Calculated properties

We ran AM05 on In2 N1 P1 in P-4m2 and found that its V/N is 20.5 Å3/atom.
We ran DFT-PBEsol on ZrTiSi2N4O2 in P1 and found that its V/N is 14.4 Å3/atom.
When ordered ZnS0.5Se0.5 in P3m1 is calculated with r²SCAN+D3(BJ), the V/N is 20.8 Å3/atom.
As measured, ScN (Fm-3m) has a volume of 11.39 Å³/atom (diffraction). When rock-salt ScN is calculated with PET-MAD-S 1.6 (machine-learned potential), the V/N is 11.2 Å3/atom.
In the lab, Pb (P63/mmc) shows a volume of 29.31 Å³/atom (diffraction). When hexagonal close-packed Pb is calculated with DFT-PBE, the V/N is 31.9 Å3/atom.
We ran DFT-PBE on As1 Au1 Cu2 Se4 in P-42m and found that its V/N is 23.6 Å3/atom.
When Mo1 Se4 Ta1 in Cm is calculated with PBE+D3(BJ), the V/N is 20.2 Å3/atom.
We ran Stillinger-Weber (force field) on Cd2TeS in P-4m2 and found that its V/N is 29.1 Å3/atom.
When Ga2 S3 Se1 Tl2 in Pma2 is calculated with PET-OMAD-S (machine-learned potential), the V/N is 23.6 Å3/atom.
When Al2 As1 Ga2 Sb3 in Fmm2 is calculated with DFT-PBEsol, the V/N is 27.3 Å3/atom.
We ran DFT-PBEsol on Ag1 Br8 In2 Rb1 in P-1 and found that its V/N is 30.8 Å3/atom.
When Fe2 Hf1 Mo1 Sb2 in R3m is calculated with PET-OMat-S (machine-learned potential), the V/N is 17.8 Å3/atom.